First-principles data

Crystal & Space group & Functional & Remark & Magnetic moment [μB per atom] & experiment \\
\hline
TlAuHfO$_{5}$ & P42$_{1}$2 & r2SCAN meta-GGA & - & 0.00 & - \\
YGe$_{3}$N$_{5}$ & P2$_{1}$ & r2SCAN meta-GGA & - & 0.00 & - \\
CrRh$_{3}$O$_{6}$ & R3 & r2SCAN+U & - & 0.30 & - \\
BaZrO$_{3}$ & I4/mcm & r2SCAN meta-GGA & - & 0.00 & - \\
Co$_{2}$RhSb$_{3}$ & P6$_{3}$/mmc & r2SCAN+rVV10 & the magnetic order is undecided & 0.00 & - \\
SnIr$_{2}$O$_{7}$ & C222$_{1}$ & r2SCAN+rVV10 & the magnetic order is undecided & 0.07 & - \\
Ta$_{2}$Ir$_{5}$Si & I4/mmm & r2SCAN meta-GGA & - & 0.00 & - \\
YSn$_{2}$S$_{3}$Cl & R3m & r2SCAN+rVV10 & - & 0.00 & - \\
pyrochlore Gd$_{2}$Ru$_{2}$O$_{7}$ & - & r2SCAN meta-GGA & the magnetic order is undecided & 0.00 & - \\
Na$_{2}$Cd$_{12}$S$_{15}$ & P1 & r2SCAN+rVV10 & - & 0.00 & - \\
MnTiTe$_{2}$ & P2$_{1}$/c & r2SCAN+rVV10 & - & 0.00 & - \\
Li$_{3}$Ni$_{2}$RuO$_{6}$ & C2 & r2SCAN+U & - & 0.00 & - \\
BiIn$_{3}$Te$_{6}$ & P$\bar{1}$ & r2SCAN+rVV10 & - & 0.00 & - \\
BeAl$_{2}$Sn$_{2}$N$_{4}$ & Pmn2$_{1}$ & r2SCAN+rVV10 & - & 0.00 & - \\
BaNiTe$_{3}$ & P2$_{1}$/c & r2SCAN meta-GGA & - & 0.00 & - \\
NiIn2O5 & C2/c & r2SCAN+U & - & 0.00 & - \\
Sc$_{2}$TaS$_{5}$ & C2/m & r2SCAN+rVV10 & - & 0.00 & - \\
Mo2Mn4Zn4GaAl2B2 & Cmmm & r2SCAN meta-GGA & - & 0.00 & - \\
cubic GeV$_{4}$S$_{8}$ & - & r2SCAN meta-GGA & the magnetic order is undecided & 0.00 & - \\
TbMn$_{2}$Al$_{2}$C & P4/mmm & r2SCAN meta-GGA & 4f moments left out & 0.00 & - \\
Hf$_{4}$Zr$_{3}$N & P6$_{3}$/m & r2SCAN meta-GGA & - & 0.00 & - \\
SrCaV$_{2}$O$_{6}$ & Pmc2$_{1}$ & r2SCAN meta-GGA & the magnetic order is undecided & 0.20 & - \\
CaFe$_{2}$ScN$_{3}$ & P2$_{1}$/m & r2SCAN meta-GGA & - & 0.00 & - \\
Pt$_{2}$Al$_{3}$Si & Pn$\bar{3}$m & DFT (PBEsol) & - & 0.00 & - \\
Au2SbI & I41/amd & r2SCAN+rVV10 & - & 0.00 & - \\
CoPt$_{3}$ & Pm$\bar{3}$m & r2SCAN meta-GGA & - & 0.77 & saturation moment per atom 0.61 μB \\
WO(BO$_{3}$) & Cmm2 & r2SCAN+U & - & 0.00 & - \\
BaZnSbTe$_{4}$ & P$\bar{1}$ & r2SCAN meta-GGA & - & 0.00 & - \\
Lu2Cu2O7 & Fd-3m & r2SCAN+U & - & 0.18 & - \\
Cu$_{3}$(PO$_{4}$)$_{2}$ & P$\bar{1}$ & r2SCAN+rVV10 & - & 0.00 & - \\
ZrV$_{2}$O$_{6}$ & Pnma & r2SCAN+U & the magnetic order is undecided & 0.22 & - \\
Ni$_{4}$AlSi$_{3}$ & R3 & r2SCAN meta-GGA & - & 0.00 & - \\